First-principles data

## Mg4TeSe2S in P-4m2
the RPA on the volume (on r2SCAN's orbitals) results
equilibrium volume V_0 within the random phase approximation (RPA): 26.71 Å^3/atom

## TiO(SO₄)·H₂O in P2₁2₁2₁
the RPA on the volume (on r2SCAN's orbitals) results
equilibrium volume V_0 within the random phase approximation (RPA): 10.82 Å^3/atom

## ordered Mg₀.₄Cd₀.₆Te₀.₂S₀.₈ in Cm
the RPA on the volume (on r2SCAN's orbitals) results
equilibrium volume V_0 within the random phase approximation (RPA): 25.47 Å^3/atom

## MgHg3S4 in P-43m
the RPA on the volume (on r2SCAN's orbitals) results
equilibrium volume V_0 within the random phase approximation (RPA): 24.74 Å^3/atom

## Y4Zr3O12 in P-1
the RPA on the volume (on r2SCAN's orbitals) results
equilibrium volume V_0 within the random phase approximation (RPA): 13.22 Å^3/atom

## CuInSiTe₄ in I4̄
the RPA on the volume (on r2SCAN's orbitals) results
equilibrium volume V_0 within the random phase approximation (RPA): 29.99 Å^3/atom

## HfTaC₂ in R3̄m
the RPA on the volume (on r2SCAN's orbitals) results
equilibrium volume V_0 within the random phase approximation (RPA): 11.60 Å^3/atom

## MAB phase Mn₂AlB₂
the RPA on the volume (on r2SCAN's orbitals) results
equilibrium volume V_0 within the random phase approximation (RPA): 9.59 Å^3/atom
experiment: volume = 9.35 Å³/atom (diffraction)